Calculated properties

crystal; symmetry; case; lab value; functional; remark; result
Fe4CoPd2Ni; P4/mmm; -; -; AM05; -; magnetization M 1.68 μB per atom
orthorhombic La₂CoO₄; Cmce, No. 64; -; ordered moment = 2.9 μB (for Co); DFT (PBEsol); -; "density of electronic states g(E) within roughly 0.4 eV on either side of the Fermi level 0.334 states/eV per atom; spin polarisation near the Fermi level -59.35 %; largest local magnetic moment (spin contribution) 1.394 μ_B"
trigonal BaCdCu₂P₂; P-3m1, No. 164; on the lattice of BaMgCu2P2; -; OFR2; -; density of electronic states g(E) within roughly 0.2 eV on either side of the Fermi level 0.106 states/eV per atom
monoclinic MgBe₃Ge₄P₈; C2, No. 5; -; -; DFT (r2SCAN); -; effective mass of electrons 0.55 mₑ
NbCr2Se5S; Cm; +1% uniaxial strain along [010], other dimensions held; -; hybrid DFT (HSE06); -; largest local magnetic moment (spin contribution) 3.042 μ_B
WF4; I4/mmm; -; -; DFT (LDA); -; cell volume per atom 11.4 Å³/atom
tetragonal Sc₂Pd₂Pb; P4/mbm, No. 127; -; -; DFT (r2SCAN); -; "a-axis length 7.657 Å; c-axis length 3.320 Å; crystallographic density Dx 8.700 g/cm3; ⟨dNN⟩ 2.820 Å; minimum distance from Pb to its nearest neighbors 3.014 Å; largest Pb–ligand distance in the first coordination shell 3.320 Å"
orthorhombic MnCo₃Pd; Imm2, No. 44; -; -; v2-sregTM; -; magnetization M 1.31 μB per atom
rhombohedral MgHg₅S₆; R32, No. 155; on the lattice of MgHg5Se6; -; DFT (r2SCAN); -; "⟨dNN⟩ 2.618 Å; mean distance between the S site and its first-shell neighbors 2.677 Å"
tetragonal MnIr₂Zn; P4/mmm, No. 123; -; -; DFT (PBEsol); not the ground state; cell volume per atom 13.0 Å³/atom
trigonal Li₂AgF₃; P-3m1, No. 164; -; -; rSCAN; -; effective mass of electrons 1.08 mₑ
monoclinic C₈H₂₈F₁₀N₄O₂Ti₂; P2₁/c, No. 14; at 2.5 GPa; -; LC-ωPBE; not the ground state; largest local magnetic moment (spin contribution) 0.881 μ_B
hexagonal Ga₅Sb₃S; P6₃/mcm, No. 193; -; -; PET-OMAD-S (machine-learned potential); -; minimum optical phonon frequency ω_min at the Γ point (imaginary modes negative) -64.34 cm-1
triclinic C₁₀H₈N₂O₂S; P-1, No. 2; -; volume = 10.55 Å³/atom (100 K, diffraction); SevenNet-l3i5+D3(BJ) (machine-learned potential); -; cell volume per atom 10.3 Å³/atom
monoclinic MgLa₂FeO₆; C2/m, No. 12; -; -; PET-OMat-S (machine-learned potential); -; "G_VRH 62.01 GPa; modulus of elasticity (Hill average) 157.7 GPa; Voigt-Reuss-Hill Poisson ratio ν_VRH 0.272; polycrystalline longitudinal elastic wave velocity vl 5.686 km/s; polycrystalline shear wave velocity 3.184 km/s; Debye temperature from elastic constants 456.8 K"
WSe2; P-6m2; at 0.5 GPa; -; DFT (LDA); -; effective mass of electrons 0.49 mₑ
tetragonal Sr₅Ag; P4/mmm, No. 123; -2% biaxial strain in the (100) plane; -; PET-MAD-S 1.6 (machine-learned potential); -; "elastic strain energy 4.009 meV per atom; half-trace of the in-plane stress tensor (compression negative) -0.722 GPa"
orthorhombic BaSrSnO₄; Cmc2₁, No. 36; -; -; evGW0@r²SCAN; -; calculated band gap 4.98 eV
trigonal Ba₃SSe₂; P-3m1, No. 164; +1% biaxial strain in the (11-20) plane; -; DFT (LDA); -; "elastic strain energy 1.532 meV per atom; half-trace of the in-plane stress tensor (compression negative) 0.826 GPa"
trigonal MgBi₂O₆; P-31m, No. 162; -; -; MACE-MPA-0 (machine-learned potential); -; bulk modulus 100 GPa
hexagonal Fe₂Cu₃Ge; P6₃/mmc, No. 194; -; -; SevenNet-0 (machine-learned potential); -; cell volume per atom 12.5 Å³/atom
MnCoHfSi2; I-4m2; -; -; DFT (PBEsol); -; "density of electronic states g(E) within roughly 0.2 eV on either side of the Fermi level 0.743 states/eV per atom; G_VRH 85.35 GPa; modulus of elasticity (Hill average) 224.0 GPa; single-crystal elastic constant C11 278.4 GPa; single-crystal elastic constant C12 151.0 GPa; single-crystal elastic constant C13 159.4 GPa"
orthorhombic AgO₂F; C222₁, No. 20; -; -; r²SCAN+D3(BJ); doubtful; avg. NN distance at the Ag site (4 neighbors) 2.080 Å
rhombohedral Zn₃V₂O₈; R-3m, No. 166; -1% biaxial strain in the (0001) plane; -; DFT (r2SCAN); -; cell volume per atom 10.9 Å³/atom
rhombohedral Mn₃GaVSe₈; R3m, No. 160; -; -; DFT (PBEsol); doubtful; formation energy from the elements -0.54 eV per atom
tetragonal SrAu₂GaAl; I-4m2, No. 119; -; -; MACE-MPA-0 (machine-learned potential); -; "G_VRH 20.69 GPa; modulus of elasticity (Hill average) 55.71 GPa; single-crystal elastic constant C11 83.90 GPa; single-crystal elastic constant C12 37.99 GPa; single-crystal elastic constant C13 55.02 GPa; single-crystal elastic constant C33 85.93 GPa"
cubic Mn₃Pt; Pm-3n, No. 223; -; Mn3Pt (Pm-3m): volume = 14.08 Å³/atom (diffraction); DFT (PBEsol); -; cell volume per atom 11.7 Å³/atom
tetragonal TaTiCoIn; P4mm, No. 99; -; -; DFT (PBEsol); -; "crystallographic density Dx 10.51 g/cm3; ⟨dNN⟩ 2.638 Å; a-axis length 2.859 Å; c-axis length 7.782 Å; avg. NN distance at the Ta site (13 neighbors) 2.880 Å"
trigonal Ir₂Pt₇; P-31m, No. 162; -; -; DFT (LDA); -; density of electronic states g(E) within roughly 0.2 eV on either side of the Fermi level 1.628 states/eV per atom
trigonal ScTi₂N₃; P-3m1, No. 164; on the lattice of ScHf2N3; -; r²SCAN+SOC; -; density of electronic states g(E) within roughly 0.2 eV on either side of the Fermi level 0.375 states/eV per atom
monoclinic GeInSbTe₄; Cm, No. 8; on the lattice of GeBiSbTe4; -; hybrid DFT (HSE06); -; calculated band gap 0.00 eV
Ta6O; C2/m; -; -; DFT (r2SCAN); -; density of electronic states g(E) within roughly 0.4 eV on either side of the Fermi level 0.573 states/eV per atom